Simulation summary

GGA-PBEsol run on KNp₂Te₆ (Immm), +1% biaxial strain in the (001) plane finished: volume = 32.6 A^3/atom
GGA-PBEsol run on La₂WO₆ (Pmn2₁), -2.25% biaxial strain in the (001) plane, other dimensions held finished: lowest zone-center optical phonon frequency (negative if imaginary) = 32.14 cm⁻¹, average high-frequency dielectric constant = 4.802, orientationally averaged refractive index in the long-wavelength limit = 2.191
EAM (force field) run on Co₂Pd₂Fe (I4mm) finished: C44 = 94.49 GPa, Poisson's ratio νH in the Hill approximation = 0.365, longitudinal wave velocity of the polycrystalline aggregate = 5.015 km s⁻¹, transverse acoustic velocity vT in polycrystalline form = 2.314 km s⁻¹, Debye temperature derived from elastic moduli = 332.2 K
vdW-DF-C09 run on indium monoselenide, two-dimensional (2D) nanosheet, +0.8% uniaxial strain along a shortest lattice vector finished: ionization potential = 5.86 eV
DFT-LDA run on YRu₃AlSn (P6₃/mmc) finished: density of states N(E) averaged over approximately EF ± 0.4 eV = 1.164 states/eV per atom, ΔE vs. P6̄m2 order = 26.25 meV atom⁻¹
r2SCAN meta-GGA run on B₅PAs₃Sb (R3m), +2% biaxial strain in the (10-10) plane finished: energy difference ΔE with respect to the unstrained lattice = 11.73 meV atom⁻¹, half-trace of the in-plane stress tensor (compression negative) = 6.468 GPa
PBEsol+SOC run on Au₄MnTe₄ (I4̄2m) finished: density of states N(E) averaged over approximately EF ± 0.2 eV = 0.451 states/eV per atom, largest local spin magnetic moment μ_spin = 3.958 μB, largest orbital moment magnitude on any atom = 0.017 μB
r2SCAN meta-GGA run on alpha-cristobalite GeO2 (P41212), +0.8% biaxial strain in the (100) plane finished: volume = 14.9 A^3/atom; vs expt.: unstrained GeO2 (P42/mnm): volume 9.23 Å³/atom (diffraction)